First-principles data

crystal & space group & case & method & remark & result & observed \\
\hline
Sc$_{6}$Tl$_{2}$Sb$_{3}$Se$_{6}$ (0001) surface & P$\bar{3}$1m, trigonal & slab: large & r2SCAN & - & adsorption energy of O by r2SCAN 1.52 eV & - \\
Ta$_{2}$CaO$_{4}$ & Cmcm, orthorhombic & - & r2SCAN & - & magnetic moment 0.00 μB per atom & - \\
Sn$_{2}$InCd$_{4}$Li$_{8}$SbTe$_{16}$ & Pm, monoclinic & no spin & r2SCAN+rVV10 & - & density 4.92 g/cm³; cohesive energy 2.80 eV/atom & - \\
FeB (111) surface & Cmcm, orthorhombic & - & RPBE & on (111), O next to Fe, H to B and Fe & barrier to splitting gaseous H2O in RPBE 0.95 eV; transition-state energy for splitting H2O in RPBE 0.95 eV; energy of H2O's fragments side by side in RPBE 0.39 eV & - \\
Os$_{3}$CoY$_{2}$Si$_{4}$ & P4mm, tetragonal & - & r2SCAN & - & formation energy -0.65 eV per atom & - \\
MgCu$_{2}$O$_{4}$ & I4$_{1}$/amd, tetragonal & - & r2SCAN+U & - & magnetic moment 0.00 μB per atom & - \\
ZnSc3GaAl2O10 & Cm & - & HSE06 & - & calculated band gap 4.66 eV & - \\
Ba3AgAu & Pnma & - & r2SCAN+rVV10 & - & density 6.03 g/cm³; energy above competing phases 32 meV/atom; cohesive energy 3.11 eV/atom; states at Fermi level 0.75 per eV per atom & - \\
AlBePSe & P3m1, trigonal & - & r2SCAN+rVV10 & - & magnetic moment 0.00 μB per atom & - \\
Ca$_{2}$BN$_{2}$H & Pnma, orthorhombic & - & an estimate of Ce³⁺'s light (r2SCAN+U ΔSCF and a learned potential's force constants) & - & estimated Stokes shift of Ce³⁺ 0.49 eV; estimated width of each of Ce³⁺'s two emission bands at 300 K 303 meV & - \\
Pd$_{6}$PaNa & P4/mmm, tetragonal & - & r2SCAN & - & bulk modulus 134 GPa & - \\
AgAl3AsPS2 & Pmc21 & - & derived from a search for surface states (r2SCAN) & - & share of the crystal's semilocal gap that the face keeps 100 % & - \\
NiFeMnSi (110) surface & F$\bar{4}$3m, cubic & slab: large & the study of adsorption in BEEF-vdW (on RPBE's structures) & - & spread of the adsorption energy of H over BEEF-vdW's ensemble 0.07 eV; spread of the adsorption energy of N over BEEF-vdW's ensemble 0.29 eV; spread of the adsorption energy of H less that of N over BEEF-vdW's ensemble 0.25 eV & - \\
SnPb$_{3}$O$_{8}$ & Immm, orthorhombic & - & r2SCAN & - & volume 13.6 Å³ per atom & - \\
Ir$_{5}$Ge$_{3}$ & I4/mcm, tetragonal & - & r2SCAN & - & magnetic moment 0.00 μB per atom & - \\
In$_{20}$Nb$_{7}$Zr & Amm2, orthorhombic & - & r2SCAN & +0.66 eV on another face & adsorption energy of H less that of N by r2SCAN 0.27 eV & - \\
Fe2Ga3 & P-3m1 & - & r2SCAN & - & bulk modulus 108 GPa & - \\
Au$_{2}$Ti$_{2}$C (0001) surface & P$\bar{3}$m1, trigonal & sites: 2 & RPA, on RPBE's structures & - & adsorption energy of CO in the RPA -0.25 eV & - \\
Ti8NbSi15O47N & P1 & - & r2SCAN & - & density 3.24 g/cm³; energy above competing phases 42 meV/atom; cohesive energy 6.54 eV/atom & - \\
MoWS$_{4}$ & Pmma, orthorhombic & - & HSE06 & - & calculated least direct gap 2.05 eV; calculated band gap with spin-orbit coupling 1.44 eV & MoWS4 (alloy, P63/mmc): smallest direct gap 1.85 eV (photoluminescence), band gap 1.4 eV (photoluminescence at ambient conditions) \\
Zr$_{2}$MgTbNaB$_{5}$ & P$\bar{3}$m1, trigonal & - & r2SCAN+rVV10 & - & formation energy -0.73 eV per atom & - \\
AlCs$_{3}$O$_{3}$ (11$\bar{2}$) surface & C2/m, monoclinic & - & r2SCAN & - & surface energy 0.27 J/m² & - \\
Hf$_{2}$C (111) surface & Fd$\bar{3}$m, cubic & - & r2SCAN & - & surface energy 2.53 J/m² & - \\
AlAu$_{4}$Ag$_{5}$ & P4/m, tetragonal & - & r2SCAN & - & volume 17.1 Å³ per atom & - \\